Simulation summary

Sr₃In₅ (space group Cmcm) | DFT (r2SCAN) | rigidity modulus 25.2 GPa | Young's modulus (Y) 61.7 GPa | Poisson's ratio σ 0.22 | mass density 5.54 g/cm^3 | bulk modulus −V(∂P/∂V) 37.1 GPa | universal anisotropy 0.09
Ca₂Pt₃Zn (space group R3̄m) | DFT (r2SCAN) | rigidity modulus 52.8 GPa | Young's modulus (Y) 139 GPa | Poisson's ratio σ 0.31 | mass density 11 g/cm^3 | bulk modulus −V(∂P/∂V) 124 GPa | universal anisotropy 0.59
Sr₂PdCuAs₄ (space group Amm2) | DFT (r2SCAN) | rigidity modulus 28.2 GPa | Young's modulus (Y) 74.9 GPa | Poisson's ratio σ 0.33 | mass density 6.19 g/cm^3 | bulk modulus −V(∂P/∂V) 72.3 GPa | universal anisotropy 0.45
ordered Ca₄As₀.₅P₂.₅ (space group I4̄) | DFT (r2SCAN) | rigidity modulus 27.4 GPa | Young's modulus (Y) 70.0 GPa | Poisson's ratio σ 0.28 | mass density 2.73 g/cm^3 | bulk modulus −V(∂P/∂V) 52.0 GPa | universal anisotropy 0.48
SrNi₂S₃ (space group P4₁2₁2) | DFT (r2SCAN) | rigidity modulus 10.9 GPa | Young's modulus (Y) 30.8 GPa | Poisson's ratio σ 0.41 | mass density 4.15 g/cm^3 | bulk modulus −V(∂P/∂V) 59.3 GPa | universal anisotropy 4.2
Sr₃Ru₂Sn₇ (space group Cmmm) | DFT (r2SCAN) | rigidity modulus 21.5 GPa | Young's modulus (Y) 57.7 GPa | Poisson's ratio σ 0.34 | mass density 6.71 g/cm^3 | bulk modulus −V(∂P/∂V) 60.8 GPa | universal anisotropy 0.48
TlDyS₂ (space group R3̄m) | r2SCAN+rVV10 | rigidity modulus 30.7 GPa | Young's modulus (Y) 77.2 GPa | Poisson's ratio σ 0.26 | mass density 6.98 g/cm^3 | bulk modulus −V(∂P/∂V) 53.5 GPa | universal anisotropy 0.63
yttrium borate (space group Cmcm) | DFT (r2SCAN) | rigidity modulus 102 GPa | Young's modulus (Y) 256 GPa | Poisson's ratio σ 0.26 | mass density 4.50 g/cm^3 | bulk modulus −V(∂P/∂V) 173 GPa | universal anisotropy 0.20 [observed: YBO3 (monoclinic pseudo-vaterite, C2/c): bulk modulus 164 GPa (high-pressure powder XRD)]